Simulation summary

Crystal	Symmetry	System	experiment	Functional	Theoretical band gap [eV]
Sb2S3	#12	(001)-plane biaxial strain: +3%, cell clamped out of plane	unstrained Sb2S3 (Pnma): band gap = 1.68 eV	PBE0@PBE	1.96
Ni2CoFeB4	#6	-	-	RPBE	0.00
GeC	#156	-	-	DFT-LDA	2.25
Si3N4	#159	in the Ge3N4 lattice	unstrained Si3N4 (P31c): optical gap = 5.6 eV (powder, diffuse reflectance edge)	RPBE	3.28